[r2SCAN] (100) F3KLi2 surface (space group I4/mmm, #139), 7.5 Å film: ionization energy = 7.53 eV
[r2SCAN+SOC] AlB3As4 (space group R3m), (11-20) surface, 8.7 Å film: ionization energy = 5.16 eV
[revTPSS] (001) AsPtSb surface (space group P213, #198), 6.2 Å film: ionization energy = 4.85 eV
[v2-sregTM] CsThS2F (space group P21/m), (010) surface, 4.2 Å film: ionization energy = 4.92 eV
[MS0] (010) BaMgO2 surface (space group Pnma, #62), 8.7 Å film: ionization energy = 3.71 eV
[r2SCAN-L] ceria (CeO2) (space group Fm-3m), (111) surface, 12.5 Å film: ionization energy = 6.26 eV; vs observed: CeO2 (Fm-3m): ionisation energy 7.7 eV (film, (111) face, photoelectron spectroscopy)
[r2SCAN] (010) AlBiCa2O6 surface (space group P21/c, #14), 5.6 Å film: ionization energy = 5.34 eV
[LDA] (11-20) ordered Cd0.6Zn0.4S0.4Te0.6 surface (space group R3m, #160), 6.4 Å film: ionization energy = 5.64 eV
[PBEsol] (010) Ag2HgSeSiTe3 surface (space group Cm, #8), 13.1 Å film: ionization energy = 5.39 eV
[rMS-RPBEl] (11-20) LaSSeTl surface (space group R3m, #160), 10.7 Å film: ionization energy = 4.11 eV
[r2SCAN+rVV10] (110) ordered In0.5GaAl0.5O3 surface (space group C2/c, #15), 13.0 Å film: ionization energy = 6.98 eV
[PBEsol] SSeSnZn, Cd on the Zn site in a sheet, 1 in 9 (remark: doubtful): ionization energy = 5.58 eV
[LDA] BeZnS2 (space group I-42d), (110) surface, 5.4 Å film: ionization energy = 6.53 eV
[LDA] (100) CoGe2RuSr surface (space group I-4m2, #119), 8.2 Å film: ionization energy = 4.27 eV
[HSE12+SOC] (110) ordered Ba0.5Ca1.5Ge surface (space group Pmc21, #26), 4.3 Å film: ionization energy = 2.18 eV
[LDA] (110) BMg3N3 surface (space group P4/mmm, #123), 4.4 Å film: ionization energy = 4.50 eV